compound & symmetry & theory & result & experiment \\
\hline
hexagonal Y2O3 & P-3m1, #164 & r2SCAN & density 5.54 g/cm³; energy above competing phases 55 meV/atom; cohesive energy 7.17 eV/atom & Y2O3 (Ia-3): density 5.01 g/cm³ (298 K), cohesive energy 7.21 eV per atom (with the zero-point motion left in, extrapolated to 0 K, from enthalpies of formation and atomisation) \\
AcB6 & Pm-3m, #221 & r2SCAN & magnetic moment 0.00 μB/atom & - \\